First-principles data

- SrAg2 (space group C2/m): LDA average volume per atom 23.4 Å^3/atom [expt.: SrAg2 (Imma): volume 25.57 Å³/atom (diffraction)]
- SiSe$_{2}$ (space group I$\bar{4}$2d), +1.2% biaxial strain in the (001) plane: PET-OMat-S (machine-learned potential) direction-averaged lattice contribution to the thermal conductivity at 300 K 5.525 W m⁻¹ K⁻¹, lattice thermal conductivity perpendicular to the c axis at 300 K 5.622 W m⁻¹ K⁻¹, lattice thermal conductivity κ$_{L}$ along c at 300 K 5.331 W m⁻¹ K⁻¹, average lattice thermal conductivity of the isotopically pure crystal at 300 K 5.747 W m⁻¹ K⁻¹
- SnI2 (space group P3m1): HSE06 theoretical VBM–CBM gap 2.33 eV [expt.: SnI2 (C2/m): band gap 2.4 eV]
- ordered NiGa$_{0.5}$Al$_{0.5}$ (space group P4/mmm): r²SCAN average volume per atom 11.8 Å^3/atom
- Sr$_{2}$ZrTiN$_{4}$ (space group P4mm): PBEsol softest optical mode frequency at q = 0 (negative if unstable) 100.8 cm^-1
- Rb$_{2}$AuCuSe$_{2}$ (space group C2/m): PBEsol softest optical mode frequency at q = 0 (negative if unstable) 24.41 cm^-1, average electronic part of the relative permittivity 5.130, polarization-averaged long-wavelength refractive index 2.265
- Sn$_{7}$Ge$_{4}$Si (space group P3m1), +0.8% biaxial strain in the (0001) plane: GFN1-xTB (tight binding) energy difference ΔE with respect to the unstrained lattice 0.915 meV/atom, ⟨σ$_{∥}$⟩ (tension positive) 0.630 GPa
- TiCoIrAl (space group Pmmm), on the lattice of TiCoNiAl: HISS total magnetic moment per atom 0.26 μB per atom
- Pb$_{3}$Hg$_{2}$Se$_{3}$Te$_{2}$ (space group Cm), on the lattice of Cd3Hg2Se3Te2: mTASK theoretical lowest direct bandgap 1.466 eV
- BaSrAl$_{2}$Ga$_{2}$O$_{8}$ (space group P$\bar{3}$): PBEsol θ$_{D}$ from the mean sound velocity 427.0 K
- Ni$_{2}$C (space group I4/mcm), at 8 GPa: LDA average volume per atom 8.0 Å^3/atom
- Ca$_{2}$Rh$_{3}$As (space group R$\bar{3}$m): HSE12s elastic stiffness c33 227.1 GPa, elastic stiffness c44 37.23 GPa, Hill-averaged Poisson ratio 0.318, v$_{L}$ (polycrystal) 5.174 km/s, v$_{t}$ (polycrystal) 2.673 km/s, θ$_{D}$ from the mean sound velocity 344.4 K
- In$_{3}$AlSbN$_{3}$ (space group Pmm2): r²SCAN ΔE$_{f}$ -0.06 eV atom⁻¹
- Ag$_{2}$Sb$_{2}$SeS$_{5}$ (space group Cm): PBEsol average volume per atom 21.4 Å^3/atom
- TlMgInCl$_{6}$ (space group P312): r²SCAN average volume per atom 29.3 Å^3/atom
- B$_{2}$NSb (space group R3m): PBEsol near-Fermi-level density of states (DOS, window half-width ≈ 0.2 eV) 0.160 states/eV per atom
- HfZrSnSe$_{6}$ (space group P312), -1.5% biaxial strain in the (0001) plane, other dimensions held: B1WC theoretical lowest direct bandgap 0.976 eV
- cubic perovskite BaMoO3 (space group Pm-3m), +1.2% biaxial strain in the (001) plane: HSE06 theoretical VBM–CBM gap 0.00 eV
- Ba$_{3}$Zr$_{2}$SnO$_{9}$ (space group P$\bar{3}$m1): PET-OMAD-S (machine-learned potential) softest optical mode frequency at q = 0 (negative if unstable) 86.06 cm^-1, direction-averaged lattice contribution to the thermal conductivity at 300 K 4.657 W m⁻¹ K⁻¹, lattice thermal conductivity perpendicular to the c axis at 300 K 4.682 W m⁻¹ K⁻¹, lattice thermal conductivity κ$_{L}$ along c at 300 K 4.608 W m⁻¹ K⁻¹, average lattice thermal conductivity of the isotopically pure crystal at 300 K 4.679 W m⁻¹ K⁻¹
- ZrAg$_{2}$In (space group P4mm): LDA average volume per atom 18.4 Å^3/atom
- Co$_{4}$Ni$_{2}$Al$_{3}$In$_{3}$ (space group I4/mmm): BEEF-vdW ΔE$_{f}$ -0.18 eV atom⁻¹
- GaGe2Sb (space group I-42d): LDA near-Fermi-level density of states (DOS, window half-width ≈ 0.2 eV) 0.040 states/eV per atom
- V$_{6}$Mo$_{3}$MnCr$_{2}$ (space group Cmmm): PBEsol near-Fermi-level density of states (DOS, window half-width ≈ 0.4 eV) 0.763 states/eV per atom
- L12 ZrPt$_{3}$ (space group Pm$\bar{3}$m): optB88-vdW (remark: without LO-TO splitting) highest phonon wavenumber at q = 0 (without LO–TO splitting) 169 cm^-1